{"compound": "scheelite strontium tungstate", "space_group": "I4₁/a", "system": "(001)-oriented surface", "method": "band alignment (HSE06, as a correction to r2SCAN+U)", "conduction-band discontinuity ΔEC with respect to InP (HSE06 hybrid functional) [eV]": 1.91, "hole barrier height Φh from InP (HSE06) [eV]": 2.79, "HSE06 limiting barrier height from InP at the most stable surface [eV]": 1.91}
{"compound": "tetragonal Ca₄Ga₂N", "space_group": "I4₁/amd", "system": "(103)-oriented surface", "method": "DFT (r2SCAN)", "remark": "perhaps lowered by a distortion", "specific surface energy [J/m2]": 0.75}
{"compound": "tetragonal UTi₄N₄", "space_group": "I4/m", "method": "DFT (r2SCAN)", "enthalpy of formation [eV/atom]": -1.57}
{"compound": "monoclinic NdMoBO₆", "space_group": "P2₁/c", "method": "DFT (r2SCAN)", "cell volume per atom [Å³ per atom]": 12.5, "measured": "volume 12.36 Å³/atom (292 K, diffraction)"}
{"compound": "orthorhombic LiAg₄Sb", "space_group": "Cmmm", "method": "DFT (r2SCAN)", "shear modulus of elasticity [GPa]": 23, "Young's modulus [GPa]": 64}
{"compound": "monoclinic titanium tritelluride", "space_group": "P2₁/m", "system": "(001)-oriented surface", "method": "r2SCAN+D4", "specific surface energy [J/m2]": 0.17}
{"compound": "Y2SiTe", "space_group": "R-3m", "method": "r2SCAN+rVV10", "shear modulus of elasticity [GPa]": 42, "Young's modulus [GPa]": 105}
{"compound": "cubic CoNi₃Ge₈", "space_group": "Pm3̄m", "method": "DFT (r2SCAN)", "enthalpy of formation [eV/atom]": -0.10}